At the HSE06+D3 level, monoclinic LiH3NBr (P2_1) (on the lattice of LiH3NI) shows a calculated minimum direct band gap of 5.362 eV and a hole eff. mass (directional harmonic avg.) of 2.331 m_e. At the DD-r2SCANH level, Ta2O5 (C2/m) (+1.2% uniaxial strain along [100]) shows a calculated minimum direct band gap of 5.945 eV. In the lab, unstrained Ta2O5 (Amm2) shows a band gap of 4.0 eV (powder, diffuse reflectance). According to CAM-B3LYP, monoclinic ordered Sr3Si0.75Ge0.25O (Pm) (+3% uniaxial strain along [001], other dimensions held) has a calculated minimum direct band gap of 3.295 eV. According to HISS, triclinic C8H9NTe (P-1) has a calculated minimum direct band gap of 2.817 eV. At the HSE06 level, CaNb2S6 (C2/m) (-1% uniaxial strain along [100]) shows a calculated minimum direct band gap of 1.883 eV, an energy difference ΔE with respect to the unstrained lattice of 0.450 meV atom⁻¹ and a σ (uniaxial, tension positive) of -0.492 GPa. At the HSE06+D3(BJ) level, rhombohedral CuAsSeTe (R-3m) shows a calculated minimum direct band gap of 0.894 eV. According to evGW0@r2SCAN, orthorhombic C2N2S3 (Pnma) (at 4 GPa) has a calculated minimum direct band gap of 4.855 eV. According to HSE06, elpasolite Cs2NaYbF6 (remark: 4f levels left out) has a calculated minimum direct band gap of 9.171 eV. According to HSE06, monoclinic IrSbP (P2_1/c) (+1.6% biaxial strain in the (001) plane, other dimensions held) has a calculated minimum direct band gap of 1.439 eV, an energy difference ΔE with respect to the unstrained lattice of 12.40 meV atom⁻¹ and an average of the two in-plane principal stresses (tension taken as positive) of 6.610 GPa. According to HSEsol, Ba3CaTe4 (P4/mmm) has a calculated minimum direct band gap of 2.138 eV. At the HSE06 level, Si3Ge5 (R3m) (+1.5% biaxial strain in the (0001) plane) shows a calculated minimum direct band gap of 0.939 eV, an energy difference ΔE with respect to the unstrained lattice of 5.650 meV atom⁻¹ and an average of the two in-plane principal stresses (tension taken as positive) of 2.875 GPa. At the r2SCAN+D3(BJ) level, rhombohedral CS14 (R-3m) (at 6 GPa) shows a calculated minimum direct band gap of 2.411 eV. According to rev-vdW-DF2, rhombohedral PbSrPBr (R3m) (+1.5% uniaxial strain along [1-100], other dimensions held) has a calculated minimum direct band gap of 1.416 eV. At the rVV10 level, tetragonal FrK2NbO4 (I-42m) (+3% shear strain between [110] and [001]) shows a calculated minimum direct band gap of 3.296 eV. At the DD-r2SCANH level, monoclinic AgGa2S3Br (Cm) (on the lattice of AgGa2S3I) shows a calculated minimum direct band gap of 2.880 eV. At the PBE0 level, triclinic C54H58Ge2 (P-1) shows a calculated minimum direct band gap of 1.669 eV.